Computed values

With HSE06 hybrid DFT, we obtain for a Cl$_{S}$ center (site 2 of 3) in ordered PbS$_{0.5}$Se$_{0.5}$ (Pm) (substitution level 1/6) (remark: doubtful) an energy of substitution of -0.07 eV.

Calculations on Mn$_{2}$PdPtTe$_{8}$ (C2/m) with PET-OMat-S (machine-learned potential) yield a bulk modulus K of 43 GPa.

Calculations on ordered In$_{0.75}$Ga$_{0.25}$As$_{0.5}$Sb$_{0.5}$ (C2/m) with HSE06 hybrid DFT yield an electronic density of states near the Fermi level (within about 0.2 eV) of 0.372 states/eV per atom.

Calculations on a neutral Cr$_{S}$ center (next to 3 Cr and 1 Zn) in Cr$_{4}$AgZnS$_{8}$ (I-4m2) (pure-element reservoirs, 28-atom supercell) with MACE-MPA-0 (machine-learned potential) yield a formation energy of 3.70 eV.

With HSE06 hybrid DFT, we obtain for the (10-11) MgZn$_{2}$N$_{2}$ surface (P-3m1) (5.1 Å thick film) a computed E$_{g}$ of 1.15 eV.

Calculations on Hg$_{3}$TeSe$_{2}$ (Cmc2$_{1}$) with BLYP yield an atomic volume of 35.7 Å³/atom.

Calculations on the (100) Y$_{3}$AsS$_{2}$ surface (Immm) (7.9 Å thick film) with HSEsol yield an electronic density of states near the Fermi level (within about 0.2 eV) of 0.364 states/eV per atom.

With MS-B86bl, we obtain for Ti$_{2}$Fe$_{2}$RhPtAl$_{2}$ (P-4m2) an electronic density of states near the Fermi level (within about 0.4 eV) of 0.350 states/eV per atom, a spin polarization P close to the Fermi level of 85.89 % and a largest atomic spin magnetic moment of 0.948 μ_B.

With HSE06 hybrid DFT, we obtain for Sr substituting for La in Ca2Mg3La (P4/mmm) (1 in 4) an energy of substitution of 0.22 eV.

With HSE06+D3(BJ), we obtain for a neutral V$_{Se}$ center (site 3 of 3) in HfTaSe$_{3}$Te (P3m1) (pure-element reservoirs, 24-atom supercell) (remark: doubtful: it includes the strain energy of another functional's geometry) a formation energy of 4.11 eV.

Calculations on the (11-20) surface of La3N2S (P-3m1) (9.5 Å film) with r2SCAN meta-GGA yield a mean nearest-neighbour (NN) spacing of 2.463 Å, a separation of the film's two opposite outermost atomic planes of 8.196 Å and a shortest interatomic distance d$_{min}$ of 2.253 Å.

Calculations on the (101) surface of PdS (P42/mmc) (15.1 Å film) with r2SCAN meta-GGA yield a valence band maximum below the vacuum level of 5.70 eV.

Measurements on undoped ScCuO2 (3-layer polytype, R-3m) find an optical gap of 3.88 eV (powder, UV-vis absorption spectra). With DFT-LDA, we obtain for a Pb$_{Sc}$ center in 3R-ScCuO$_{2}$ (substitution level 1/13) (remark: doubtful: the moment doesn't fit the electron count, so bands are partly filled on this k-mesh) a computed widest DOS gap near the Fermi level E$_{F}$ of 2.021 eV and a computed gap between the highest occupied and lowest unoccupied levels of 0.051 eV.

Calculations on the (110) surface of M-type GdTaO4 (C2/c) (14.4 Å film) with r2SCAN meta-GGA yield a largest atomic spin magnetic moment of 6.932 μ_B.

With HSE06 hybrid DFT, we obtain for a neutral H$_{i}$ center in L21 NbCo$_{2}$Al (pure-element reservoirs, 32-atom supercell) (remark: doubtful: it includes the strain energy of another functional's geometry) a formation energy of 0.09 eV.

Calculations on In4SiCS2 (I-42m) with PBEsol+D3 yield an electron effective mass of 0.07 m_0.

Calculations on the (100) SrScPt$_{2}$Zn surface (I-4m2) (8.3 Å thick film) with r2SCAN meta-GGA yield a surface energy σ of 1.11 J m⁻².

With r2SCAN meta-GGA, we obtain for a neutral V$_{Al}$ center in Co$_{2}$NiCuAl$_{4}$ (P4/mmm) (calculated in a cell of 32 atoms) an electronic density of states near the Fermi level (within about 0.4 eV) of 0.347 states/eV per atom, a spin polarization P close to the Fermi level of -5.61 %, a total magnetic moment per cell of 7.442 μ_B and a largest atomic spin magnetic moment of 0.971 μ_B.

Calculations on a Hf$_{W}$ center (site 1 of 2) in ordered W$_{1.5}$Mo$_{1.5}$Al (Pmm2) (substitution level 1/12) with r2SCAN meta-GGA yield an a-axis lattice constant of 4.945 Å, a lattice parameter b of 5.010 Å, a c of 4.972 Å, an average distance from the dopant site to its 14 nearest neighbors of 2.915 Å and a relative change in volume per atom of 0.976 %.

With r2SCAN meta-GGA, we obtain for Cs2N3Cl (P4/mbm) an electron effective mass of 0.74 m_0.

Calculations on Ge$_{4}$RuP$_{4}$ (P1) with HSE06 hybrid DFT yield a computed widest DOS gap near the Fermi level E$_{F}$ of 1.928 eV and a computed gap between the highest occupied and lowest unoccupied levels of 1.928 eV.

Calculations on a Pt$_{Al}$ center in 2H-aluminium nitride (substitution level 1/36) with DD-RSH-CAM yield a computed gap between the highest occupied and lowest unoccupied levels of 3.264 eV, a total magnetic moment per cell of 3 μ_B and a largest atomic spin magnetic moment of 1.499 μ_B.

Calculations on a Ni$_{Rh}$ center in IrRhZnAl (F-43m) (substitution level 1/8) with HSE06 hybrid DFT (remark: doubtful) yield an energy of substitution of 0.85 eV.

Calculations on the (010) surface of VHf2NbC4 (C2/m) (7.9 Å film) with HSEsol yield an electronic density of states near the Fermi level (within about 0.2 eV) of 0.212 states/eV per atom.